DFT results

Q: What does MS2 give for substitutional Ge on the B site (next to 4 N) in orthorhombic AsB4N3 (space group Pmm2) (dopant: Ge, 6.25%) (remark: doubtful)?
A: The DOS within ~0.4 eV of E_F is 0.067 states/eV per atom.

Task: estimate the r2SCAN result for orthorhombic Cu2O3Sr (100) (space group Cmmm) (3.9-Å-thick slab).
Answer: electron affinity 4.37 eV

Q: What does PBEsol give for the (010) surface of Ge2Sb2Te5 (space group Cm) (12.0 Å film)?
A: The average nearest-neighbor distance is 2.790 Å, the geometric slab thickness excluding atomic radii is 9.786 Å and the shortest nearest-neighbor distance is 2.727 Å.

Q: What does SCAN give for rhombohedral BrMg2P (11-20) (space group R3m) (8.5-Å-thick slab)?
A: The electron affinity is 3.86 eV.

Task: estimate the PET-MAD-S 1.6 (machine-learned potential) result for CaHfIrZn (space group F-43m).
Answer: V/N 18.8 Å³ per atom

Task: estimate the bond-order (force field) result for Cd4Te3Se (space group P-43m).
Answer: VRH shear modulus G 17.70 GPa, E_Hill 46.35 GPa, highest zone-center phonon frequency of the computed cell 204.4 1/cm, energy relative to the composition-weighted average of CdTe and CdSe in their F-43m forms 9.449 meV per atom, polycrystalline Poisson's ratio ν (Hill average) 0.309 and aggregate compressional wave velocity V_P 3.308 km s⁻¹

Q: What does PBE give for orthorhombic ordered Na0.5Li0.5C (100) (space group Imm2) (6.1-Å-thick slab)?
A: The specific surface energy is 0.33 J/m^2.

Task: estimate the MS2 result for an Ag substitutional in orthorhombic gold (space group Cmcm) (biaxial ε_∥ = +0.8% on (11-20), 12.5% Ag) (remark: doubtful).
Answer: DOS within ~0.4 eV of E_F 0.278 states/eV per atom

Task: estimate the PBE result for orthorhombic AsIn3PSb (100) (space group Imm2) (6.6-Å-thick slab).
Answer: ionization energy 4.68 eV

In experiments on Ta2O5 (Pmmm), the volume is 12.73 Å³/atom (diffraction).
Task: estimate the PBEsol result for monoclinic tantalum pentoxide (space group Cm).
Answer: V/N 12.8 Å³ per atom

Task: estimate the r2SCAN result for a neutral B vacancy in AlBNP (space group P3m1) (36-atom cell, from the pure elements) (remark: doubtful: it includes the strain energy of another functional's geometry).
Answer: E_form 3.83 eV

Task: estimate the PBE result for cubic scandium nitride (001) (13.5-Å-thick slab).
Answer: work function 3.56 eV

Task: estimate the r2SCAN+D3(BJ) result for a neutral Sn vacancy in NbSnSe4 (space group P-3m1) (24-atom cell, from the pure elements).
Answer: E_form 4.28 eV

Q: What does PBE give for monoclinic BaSSe (space group Cc)?
A: The calculated minimum vertical band gap is 1.154 eV.

Q: What does PBE give for cubic NiPd3 (space group Pm-3m)?
A: The DOS within ~0.4 eV of E_F is 1.521 states/eV per atom, the spin polarization around the Fermi energy is -40.15 % and the largest local spin magnetic moment μ_spin is 0.796 Bohr magnetons.

Q: What does PBEsol give for Na substituting for Ti in Ti2ZrN3 (space group I4/mmm) (1 in 10)?
A: The DOS within ~0.4 eV of E_F is 0.349 states/eV per atom.

Task: estimate the PBE+D3(BJ) result for a sheet of 3R-MoS2 (space group R3m) (2 layers).
Answer: average nearest-neighbor distance 2.401 Å, separation of the outermost nuclei along the surface normal 9.158 Å and mean interlayer spacing ⟨d⟩ 6.024 Å

Q: What does LAK give for orthorhombic Nb3O8V (space group Immm)?
A: The DOS within ~0.4 eV of E_F is 0.228 states/eV per atom, the spin polarization around the Fermi energy is 74.40 % and the largest local spin magnetic moment μ_spin is 2.192 Bohr magnetons.

As measured, AgGaTe2 (I-42d) has a volume of 29.51 Å³/atom (diffraction).
Task: estimate the PBEsol result for chalcopyrite silver gallium telluride.
Answer: V/N 29.8 Å³ per atom

Q: What does PET-OMat-S (machine-learned potential) give for substitutional Zn on the In site in tetragonal Al2AsInN2 (space group I-4m2) (1-in-5 replacement)?
A: The ΔE_sub is -0.68 eV.

Q: What does PBE give for tetragonal gallium niobate (100) (space group I-4m2) (7.6-Å-thick slab)?
A: The electron affinity is 4.18 eV.

Task: estimate the PBEsol result for h-BN-type magnesium oxide (10-10) (15.1-Å-thick slab).
Answer: average nearest-neighbor distance 2.000 Å, geometric slab thickness excluding atomic radii 13.06 Å and shortest nearest-neighbor distance 1.966 Å

Task: estimate the PET-OMat-S (machine-learned potential) result for orthorhombic C2HfN3Nb2Ti2 (space group Imm2).
Answer: E_form -1.17 eV/atom

Q: What does r2SCAN+D4 give for In2Ga2Te2SeS (space group Cm)?
A: The hole conductivity effective mass (directional harmonic mean) is 0.258 m_0.